Formula  Space group  Case  Theory  Remark  Result  observed
monoclinic Zr2PbGeS6Se2  Cm  -0.5% isotropic strain within the (100) plane  r2SCAN+D3(BJ)  -  cell parameter a 14.33 angstrom; unit cell dimension b 3.665 angstrom; cell length c 10.76 angstrom; density ρ 4.774 g/cc; average nearest-neighbor distance 2.385 angstrom; shortest Zr nearest-neighbour distance 2.612 angstrom  -
chalcopyrite CuInS2  -  -  r²SCAN  -  cell parameter a 5.521 angstrom; cell length c 11.13 angstrom; density ρ 4.746 g/cc; average nearest-neighbor distance 2.356 angstrom; minimum pair distance r_min around Cu sites 2.311 angstrom  a = 5.528, c = 11.08 Å (chalcopyrite, 298 K), density = 4.8 g/cm³ (roquesite)
tetragonal La6InAgZn4 intermetallic  I4/mmm  +2.4% uniaxial strain parallel to [001]  r²SCAN  -  cell parameter a 5.312 angstrom; cell length c 23.47 angstrom; density ρ 6.608 g/cc; average nearest-neighbor distance 3.270 angstrom; shortest Ag nearest-neighbour distance 3.395 angstrom; longest Ag bond length in the first coordination shell 3.989 angstrom  -
tetragonal Bi2O2Se  I4/mmm  -3% isotropic strain within the (110) plane  GGA-PBEsol  -  cell parameter a 3.853 angstrom; cell length c 11.79 angstrom; density ρ 10.05 g/cc; average nearest-neighbor distance 2.469 angstrom; shortest O nearest-neighbour distance 2.298 angstrom; longest O bond length in the first coordination shell 2.298 angstrom  unstrained Bi2O2Se (body-centred tetragonal layered, I4/mmm): a = 3.89 Å (X-ray diffraction)
orthorhombic GaO (gallium oxide)  Immm  -  r²SCAN  -  cell parameter a 3.290 angstrom; unit cell dimension b 3.954 angstrom; cell length c 8.229 angstrom; density ρ 5.318 g/cc; average nearest-neighbor distance 1.945 angstrom; mean Ga–neighbor distance (4 nearest neighbors) 2.014 angstrom  -
tetragonal In2SnPb intermetallic  I-4m2  -1% uniaxial strain parallel to [010]  r²SCAN  -  cell parameter a 5.003 angstrom; cell length c 8.952 angstrom; density ρ 8.235 g/cc; average nearest-neighbor distance 3.357 angstrom; shortest In nearest-neighbour distance 3.357 angstrom; longest In bond length in the first coordination shell 3.566 angstrom  -
Sn5Ge2Si3  Imm2  -2.4% biaxial strain in the (100) plane  r²SCAN  -  cell parameter a 4.336 angstrom; unit cell dimension b 4.173 angstrom; cell length c 29.73 angstrom; density ρ 5.080 g/cc; average nearest-neighbor distance 2.558 angstrom; shortest Si nearest-neighbour distance 2.422 angstrom  -
orthorhombic K4Cu4SeS3  Imm2  -2.4% isotropic strain within the (010) plane  HSE  -  cell parameter a 3.955 angstrom; unit cell dimension b 19.35 angstrom; cell length c 6.859 angstrom; density ρ 3.706 g/cc; average nearest-neighbor distance 2.610 angstrom; shortest Cu nearest-neighbour distance 2.210 angstrom  -
Ca2NH  P-3m1  -  HSE  -  cell parameter a 3.497 angstrom; cell length c 6.168 angstrom; density ρ 2.420 g/cc; average nearest-neighbor distance 2.467 angstrom  -
VFe3  Pm-3m  -  r²SCAN  doubtful  cell parameter a 3.632 angstrom; density ρ 7.571 g/cc; average nearest-neighbor distance 2.568 angstrom; shortest V nearest-neighbour distance 2.568 angstrom; longest V bond length in the first coordination shell 2.568 angstrom  -
rhombohedral Pd3Se2 (palladium selenide)  R32  external pressure of 5 GPa  r²SCAN  -  cell parameter a 6.371 angstrom; cell length c 7.708 angstrom; density ρ 8.772 g/cc; average nearest-neighbor distance 2.502 angstrom; shortest Pd nearest-neighbour distance 2.502 angstrom; longest Pd bond length in the first coordination shell 2.751 angstrom  -
tetragonal Cu2HgSiSe4  I-42m  -  HSE  -  cell parameter a 5.751 angstrom; cell length c 11.03 angstrom; density ρ 6.118 g/cc; average nearest-neighbor distance 2.381 angstrom; shortest Se nearest-neighbour distance 2.298 angstrom; longest Se bond length in the first coordination shell 2.681 angstrom  Cu2HgSiSe4 (wurtz-stannite, Pmn21): density = 6.248 g/cm³ (300 K, X-ray)
Li2InGaSe4  I-4  at 4.5 GPa  r²SCAN  -  cell parameter a 5.703 angstrom; cell length c 11.06 angstrom; density ρ 4.747 g/cc; average nearest-neighbor distance 2.411 angstrom; shortest In nearest-neighbour distance 2.554 angstrom; longest In bond length in the first coordination shell 2.554 angstrom  -
LiTlCl2  Cmcm  +1.5% biaxial strain in the (010) plane  r²SCAN  -  cell parameter a 4.098 angstrom; unit cell dimension b 14.12 angstrom; cell length c 7.207 angstrom; density ρ 4.496 g/cc; average nearest-neighbor distance 2.589 angstrom; shortest Tl nearest-neighbour distance 3.256 angstrom  -
Co3Ga  I4/mmm  -  GGA-PBEsol  -  cell parameter a 3.966 angstrom; cell length c 5.615 angstrom; density ρ 9.268 g/cc; average nearest-neighbor distance 2.430 angstrom; mean Ga–neighbor distance (8 nearest neighbors) 2.430 angstrom  -
rhombohedral Rb2KAu3Bi2 intermetallic  R-3m  external pressure of 3 GPa  GGA-PBEsol  -  cell parameter a 6.073 angstrom; cell length c 21.60 angstrom; density ρ 8.802 g/cc; average nearest-neighbor distance 3.039 angstrom; shortest K nearest-neighbour distance 3.803 angstrom; longest K bond length in the first coordination shell 4.004 angstrom  -
cubic LiTiPdIn intermetallic  F-43m  -  r²SCAN  -  cell parameter a 6.334 angstrom; density ρ 7.215 g/cc; average nearest-neighbor distance 2.743 angstrom  -
GaAl3BAs5  R3m  +0.75% biaxial strain in the (0001) plane  HSE  -  cell parameter a 3.927 angstrom; cell length c 48.00 angstrom; density ρ 4.166 g/cc; average nearest-neighbor distance 2.349 angstrom; shortest As nearest-neighbour distance 2.073 angstrom; longest As bond length in the first coordination shell 2.469 angstrom  -
triclinic Ta5Mo intermetallic  P-1  -  GGA-PBEsol  -  cell parameter a 3.223 angstrom; unit cell dimension b 5.408 angstrom; cell length c 6.535 angstrom; density ρ 16.09 g/cc; average nearest-neighbor distance 2.774 angstrom; mean Mo–neighbor distance (8 nearest neighbors) 2.772 angstrom  -
Nb2Ag  C2/m  -  r²SCAN  -  cell parameter a 4.356 angstrom; unit cell dimension b 3.442 angstrom; cell length c 7.382 angstrom; density ρ 9.221 g/cc; average nearest-neighbor distance 2.776 angstrom; mean Ag–neighbor distance (12 nearest neighbors) 2.982 angstrom  -
cubic Sr2RuAlO6 (strontium ruthenium aluminum oxide)  Fm-3m  -  r²SCAN  not the ground state  cell parameter a 7.701 angstrom; density ρ 5.808 g/cc; average nearest-neighbor distance 2.072 angstrom  -
hexagonal TiMo3N4 (titanium molybdenum nitride)  P-6m2  -  GGA-PBEsol  -  cell parameter a 2.827 angstrom; cell length c 11.22 angstrom; density ρ 8.371 g/cc; average nearest-neighbor distance 2.130 angstrom  -
tetragonal Pr2Ti2O5S2  I4/mmm  -  GGA-PBEsol  -  cell parameter a 3.814 angstrom; cell length c 22.89 angstrom; density ρ 5.203 g/cc; average nearest-neighbor distance 2.166 angstrom  -
AlAs (aluminum arsenide)  -  -  r²SCAN  -  cell parameter a 5.677 angstrom; density ρ 3.700 g/cc; average nearest-neighbor distance 2.458 angstrom; shortest As nearest-neighbour distance 2.458 angstrom; longest As bond length in the first coordination shell 2.458 angstrom  a = 5.661 Å (zincblende, 298 K), density = 3.79 g/cm³ (298 K)
calcite CaCO3  -  external pressure of 5 GPa  r²SCAN  -  cell parameter a 4.979 angstrom; cell length c 16.31 angstrom; density ρ 2.848 g/cc; average nearest-neighbor distance 1.492 angstrom; shortest C nearest-neighbour distance 1.287 angstrom; longest C bond length in the first coordination shell 1.287 angstrom  CaCO3 (calcite, R-3c) at ambient pressure: density = 2.71 g/cm³ (298 K); CaCO3 (trigonal, R-3c) at ambient pressure: a = 4.99, c = 17.002 Å
Tl2ZrF6  P-3m1  +1% biaxial strain in the (0001) plane  r²SCAN  -  cell parameter a 6.181 angstrom; cell length c 4.758 angstrom; density ρ 6.476 g/cc; average nearest-neighbor distance 2.189 angstrom; shortest F nearest-neighbour distance 2.019 angstrom; longest F bond length in the first coordination shell 2.019 angstrom  -
Ba2MgS2I2  I4/mmm  -  r²SCAN  -  cell parameter a 5.012 angstrom; cell length c 17.92 angstrom; density ρ 4.550 g/cc; average nearest-neighbor distance 2.915 angstrom  -
orthorhombic SrCdIn intermetallic  Imm2  -  r²SCAN  -  cell parameter a 5.050 angstrom; unit cell dimension b 7.996 angstrom; cell length c 8.679 angstrom; density ρ 5.968 g/cc; average nearest-neighbor distance 3.107 angstrom; mean Cd–neighbor distance (10 nearest neighbors) 3.347 angstrom  -
monoclinic Ba2Cd intermetallic  C2/m  -  r²SCAN  -  cell parameter a 6.046 angstrom; unit cell dimension b 6.046 angstrom; cell length c 8.314 angstrom; density ρ 4.541 g/cc; average nearest-neighbor distance 3.628 angstrom; mean Cd–neighbor distance (8 nearest neighbors) 3.628 angstrom  -
Ag2HgSnSTe3  Cm  -  r²SCAN  -  cell parameter a 8.813 angstrom; unit cell dimension b 9.001 angstrom; cell length c 7.682 angstrom; density ρ 6.285 g/cc; average nearest-neighbor distance 2.630 angstrom; conventional unit cell angle β 124.6 °  -
SnGe  Pmna  -  r²SCAN  -  cell parameter a 4.315 angstrom; unit cell dimension b 8.719 angstrom; cell length c 6.102 angstrom; density ρ 5.536 g/cc; average nearest-neighbor distance 2.570 angstrom; mean Sn–neighbor distance (4 nearest neighbors) 2.760 angstrom  -
orthorhombic Cu2ZnSiS4  Pmn21  -  HSE  -  cell parameter a 7.354 angstrom; unit cell dimension b 6.481 angstrom; cell length c 6.152 angstrom; density ρ 3.951 g/cc; average nearest-neighbor distance 2.205 angstrom; mean S–neighbor distance (4 nearest neighbors) 2.287 angstrom  a = 7.437, b = 6.4, c = 6.139 Å (single crystal, 296 K, single-crystal X-ray diffraction, on the paper's own axes), density = 3.97 g/cm³ (orthorhombic wurtz-stannite, calculated from X-ray cell)